DFT results

r2SCAN run on orthorhombic CsKAu₂F₈ (space group Imm2, No. 44) finished: calculated energy gap = 2.87 eV
B1WC run on GeSi7 (space group P-43m), +2.4% uniaxial strain along [111] finished: calculated energy gap = 0.96 eV
optB88-vdW run on zinc blende indium(III) nitride, (001) biaxial strain, ε = -1.6% finished: calculated energy gap = 0.00 eV; vs experiment: unstrained InN (zincblende, F-43m): band gap = 0.61 eV (direct)
r2SCAN run on rhombohedral CdGa₄Sb₄Te (space group R3m, No. 160), lattice fixed to that of CdGa₄Bi₄Te finished: calculated energy gap = 0.00 eV; vs experiment: unstrained CdGa4Sb4Te (alloy, F-43m): band gap = 0.8 eV (300 K, handbook value)
DD-r²SCANH+SOC run on orthorhombic Cs₂AuSb (space group Cmcm, No. 63) finished: calculated energy gap = 1.98 eV
WC run on tetragonal WMoN (space group P4/nmm, No. 129), lattice fixed to that of VMoN finished: calculated energy gap = 0.00 eV
WC run on tetragonal InAlP₂ (space group P-4m2, No. 115), (001) plane strained biaxially by +3%, remaining dimensions unchanged finished: calculated energy gap = 1.26 eV; vs experiment: Al0.5In0.5P (alloy, F-43m): smallest direct gap = 2.61 eV (film, 6e+17 carriers per cm³, p-type cladding layer in laser structure, photoreflectance)
evGW@r²SCAN run on LiZrRhSn (space group F-43m) finished: calculated energy gap = 1.75 eV
HSE06 run on trigonal FrLi₃S₂ (space group P-3m1, No. 164) finished: calculated energy gap = 3.52 eV
HSE06 run on monoclinic MgCdHg₂Te₄ (space group Cm, No. 8) finished: calculated energy gap = 0.80 eV
B1WC run on tetragonal Mg₃ZnO₄ (space group P4/mmm, No. 123) finished: calculated energy gap = 4.21 eV
HSE06 run on Sr2Zn2OSe2F2 (space group I4/mmm) finished: calculated energy gap = 3.40 eV
HSE06 run on orthorhombic Ta₂MoCN₂ (space group Ama2, No. 40) finished: calculated energy gap = 0.00 eV
LDA (VWN) run on HfRhPt (space group Imm2) finished: calculated energy gap = 0.00 eV
TASK run on YGaSe2 (space group R-3m) finished: calculated energy gap = 1.48 eV
HSE06 run on MgZn5S2Se2Te2 (space group C2) finished: calculated energy gap = 2.14 eV
HSE06 run on Zr2AgAl (space group P4/mmm), +1.5% uniaxial strain along [110] finished: calculated energy gap = 0.00 eV
HISS+SOC run on rhombohedral Cs₄ZnP₂ (space group R-3m, No. 166), (0001) biaxial strain, ε = -1.6% finished: calculated energy gap = 1.79 eV
RS-DDH run on Mg2SnZnO4 (space group Pmm2) finished: calculated energy gap = 2.07 eV
sX-LDA run on rhombohedral Be₂Hg₂Se₃Te (space group R3m, No. 160) finished: calculated energy gap = 0.00 eV
HSE06 run on tetragonal Ag₂CaSnS₄ (space group I-42m, No. 121) finished: calculated energy gap = 2.15 eV
HSE06 run on rhombohedral FrIrF₆ (space group R-3, No. 148) finished: calculated energy gap = 1.93 eV
HSE06 run on trigonal Al₂BP₂As (space group P3m1, No. 156), (10-10) plane strained biaxially by -1.5%, remaining dimensions unchanged finished: calculated energy gap = 1.66 eV
PBEsol run on hexagonal Nb₄InSiC₂ (space group P-6m2, No. 187) finished: calculated energy gap = 0.00 eV
HSE06 run on rhombohedral Be₂Zn₃Se₄Te (space group R3m, No. 160), (11-20) plane strained biaxially by -3%, remaining dimensions unchanged finished: calculated energy gap = 2.71 eV
HISS run on MgZnSeS (space group P1), on the lattice of MgCdSeS finished: calculated energy gap = 2.88 eV
DD-RSH-CAM run on Be2STe (space group I-42d), +2.4% biaxial strain in the (001) plane finished: calculated energy gap = 3.07 eV
PBEsol+D3(BJ) run on trigonal GaAl₃AsSb₃ (space group P3m1, No. 156) finished: calculated energy gap = 0.00 eV
LDA run on rhombohedral platinum (space group R-3m, No. 166) finished: calculated energy gap = 0.00 eV; vs experiment: Pt (phase not stated): band gap = 0 eV (a metal, no gap)
B1WC run on InSbS (space group C2/m) finished: calculated energy gap = 1.52 eV
r2SCAN run on Na3F2Cl (space group P-3m1) finished: calculated energy gap = 4.68 eV
HSE06 run on orthorhombic zinc metagermanate (space group Amm2, No. 38), +2.4% [010] uniaxial strain finished: calculated energy gap = 3.35 eV